NbS5TeW2 in Cm, -1.5% biaxial strain in the (010) plane; rev-vdW-DF2; atomic volume 19.2 Å³/atom
AlSiTa in P21/m; r2SCAN; atomic volume 15.4 Å³/atom
1T-ZrTe2 in P-3m1; rev-vdW-DF2; atomic volume 29.7 Å³/atom
Ga2Mg6Zn in P-62m; LDA; atomic volume 19.2 Å³/atom
NbNO2F6 in C2/m, at 0.5 GPa; rev-vdW-DF2; atomic volume 13.4 Å³/atom
C3LuN6Sc in Cm; PET-OMat-S (machine-learned potential); atomic volume 11.7 Å³/atom
Pb4STe3 in R-3m, +3% biaxial strain in the (0001) plane; PET-MAD-S 1.6 (machine-learned potential); atomic volume 33.6 Å³/atom
ordered Ga0.8Al0.2P in I-4m2; GFN1-xTB (tight binding); atomic volume 22.3 Å³/atom
Ge3O8Zn2 in C2/m; PBEsol; atomic volume 10.4 Å³/atom [lab value: Ge3O8Zn2 (P4332): volume = 10.65 Å³/atom (diffraction)]
Sc8Au6InGa in C2/m; PET-OMAD-S (machine-learned potential); atomic volume 19.1 Å³/atom
MnMo2TiV4 in Pmmn, -0.8% biaxial strain in the (001) plane; r2SCAN; atomic volume 13.8 Å³/atom
SnSi3C2Ge2 in Cm, at 3 GPa; PBEsol; atomic volume 15.5 Å³/atom